| formula | symmetry | case | theory | remark | result | experiment |
|---|---|---|---|---|---|---|
| ordered Cd0.75Mg0.25S | Cmmm | - | BLYP | doubtful: it includes the strain energy of another functional's geometry | E_form -0.76 eV per atom | - |
| RuZrSr2O6 | I4/m | biaxial ε∥ = -0.8%, (100) plane | PBEsol | - | density of states N(E) averaged over approximately EF ± 0.2 eV 0.269 states/eV per atom; near-EF spin polarization -94.88 %; maximum local spin moment 1.401 Bohr magnetons | - |
| AlInZn3O6 | R3m | - | PET-MAD-S 1.6 (machine-learned potential) | - | mean atomic volume 11.4 Å³/atom | - |
| TaMoW2S8 | P3m1 | - | SCAN | doubtful | density of states N(E) averaged over approximately EF ± 0.4 eV 0.168 states/eV per atom | - |
| SnRuBa2O6 | P4/mmm | -1% axial strain in the [100] direction | PET-OMat-S (machine-learned potential) | - | mean atomic volume 14.0 Å³/atom | - |
| Al3PAs2 | Imm2 | - | GFN1-xTB (tight binding) | - | G_VRH 31.73 GPa; VRH Young's modulus 82.44 GPa | - |
| ordered InP0.5Sb0.5 | P3m1 | - | PBE | doubtful | single-crystal elastic constant C44 18.76 GPa; Voigt-Reuss-Hill Poisson ratio ν_VRH 0.289; empirically estimated Vickers hardness 3.310 GPa; polycrystalline longitudinal sound velocity 3.814 km s⁻¹; transverse sound velocity vt of the polycrystalline aggregate 2.079 km s⁻¹; Debye temperature from elastic constants 219.1 K | - |
| NbWSe4 | P-3m1 | - | PBE | - | density of states N(E) averaged over approximately EF ± 0.4 eV 0.386 states/eV per atom | - |
| ordered Hf0.75Ti0.25N | Cmmm | - | PBE | - | density of states N(E) averaged over approximately EF ± 0.2 eV 0.372 states/eV per atom | - |
| CsCNS | Pnma | -0.5% biaxial strain in the (001) plane | PET-OMat-S (machine-learned potential) | - | mean atomic volume 28.3 Å³/atom | unstrained CsCNS (Pnma): volume 26.31 Å³/atom (diffraction) |
| GaLi3 | Fm-3m | +1% axial strain in the [111] direction | SCAN | - | theoretical bandgap 0.00 eV | - |
| Al4ZnCdO8 | F-43m | +1.5% axial strain in the [110] direction | PBE | doubtful | hole conductivity effective mass (directional harmonic mean) 0.889 mₑ | - |
| BVO | Cmmm | - | vdW-DF-cx | - | frequency of the lowest Γ-point optical mode (negative values denote imaginary frequencies) -420.0 cm^-1 | - |
| Ba2ScRuO6 | R-3m | on the lattice of Ba2LaRuO6 | PBEsol | - | average nearest-neighbour interatomic distance 2.239 Å; mean Sc-site bond distance (CN = 6) 2.228 Å | - |
| In7P6As | R3m | biaxial ε∥ = +0.8%, (0001) plane | PBEsol | - | a-axis length 4.212 Å; c 71.30 Å; mass density 4.842 g/cc; average nearest-neighbour interatomic distance 2.554 Å; shortest center-to-vertex distance in the P coordination polyhedron 2.546 Å; longest P–X distance (X = first-shell neighbor) 2.566 Å | - |
| NiTiGe2Si2 | C2 | at 10 GPa | LDA | - | density of states N(E) averaged over approximately EF ± 0.2 eV 0.528 states/eV per atom | - |
| ordered In0.5Ga0.5Te | I4/mcm | +1.6% axial strain in the [001] direction | PBEsol | - | frequency of the lowest Γ-point optical mode (negative values denote imaginary frequencies) -44.03 cm^-1 | - |
| zincblende cadmium sulphide | F-43m | - | BLYP | - | Voigt-Reuss-Hill Poisson ratio ν_VRH 0.332; polycrystalline longitudinal sound velocity 4.025 km s⁻¹; transverse sound velocity vt of the polycrystalline aggregate 2.018 km s⁻¹; Debye temperature from elastic constants 222.9 K | CdS (P63mc): Poisson's ratio 0.38, transverse speed of sound 1.8 km/s (300 K); CdS (hexagonal, point group 6mm, P63mc): longitudinal speed of sound 4500 m/s (single crystal, extensional mode); CdS (wurtzite, P63mc): Debye temperature 219 K (0 K) |
| ZnCdMg2S4 | I-42m | biaxial ε∥ = -1.2%, (001) plane | LDA | - | mean atomic volume 21.7 Å³/atom | - |
| Cu2PF | P-4m2 | - | SevenNet-0 (machine-learned potential) | - | frequency of the lowest Γ-point optical mode (negative values denote imaginary frequencies) 40.86 cm^-1 | - |
| AlGaCu2O4 | P-3m1 | biaxial ε∥ = +3%, (0001) plane | PBEsol | - | energy difference ΔE with respect to the unstrained lattice 16.03 meV per atom; average in-plane stress (tensile positive) 8.274 GPa | - |
| Pt3InAgO8 | R3m | - | MACE-MPA-0+D3(BJ) (machine-learned potential) | - | frequency of the lowest Γ-point optical mode (negative values denote imaginary frequencies) 85.28 cm^-1 | - |
| BiAlSr2O6 | Fm-3m | in the unit cell of Sr2FeBiO6 | PBEsol | - | average nearest-neighbour interatomic distance 2.148 Å; mean Al-site bond distance (CN = 6) 1.947 Å | - |
| Cu7Ni | Cmmm | at 16 GPa | TPSS | - | theoretical bandgap 0.00 eV | - |
| Cs2FCl | R-3m | - | vdW-DF-cx | - | frequency of the lowest Γ-point optical mode (negative values denote imaginary frequencies) 54.41 cm^-1 | - |
| Hf3CN2 | P2/m | biaxial ε∥ = +1%, (100) plane | PBEsol | - | theoretical bandgap 0.00 eV | - |
| GeOSe | P213 | - | SevenNet-l3i5 (machine-learned potential) | - | mean atomic volume 15.1 Å³/atom | - |
| Ni4O5 | Cmcm | - | MACE-MPA-0 (machine-learned potential) | - | mean atomic volume 9.3 Å³/atom | - |
| CdKSb | P4/nmm | +1.5% axial strain in the [110] direction | PBEsol | without LO-TO splitting | maximum zone-center phonon frequency (no LO-TO splitting) 142 cm^-1 | - |
| MnFe3 | C2/m | +1.5% uniaxial strain along [100], other dimensions held | LDA | - | density of states N(E) averaged over approximately EF ± 0.2 eV 1.663 states/eV per atom; Fermi velocity averaged over the Fermi surface 2.911 10⁵ m/s; energy difference ΔE with respect to the unstrained lattice 4.475 meV per atom; uniaxial stress (tension positive) 9.579 GPa | - |
| AlScGaInO6 | R3 | -3% axial strain in the [0001] direction | PBE | doubtful | hole conductivity effective mass (directional harmonic mean) 2.148 mₑ | - |
| HfZrN2 | P4/mmm | +2% biaxial strain in the (001) plane | PBE | - | density of states N(E) averaged over approximately EF ± 0.2 eV 0.323 states/eV per atom; Fermi velocity averaged over the Fermi surface 9.907 10⁵ m/s; energy difference ΔE with respect to the unstrained lattice 17.58 meV per atom; average in-plane stress (tensile positive) 11.12 GPa | - |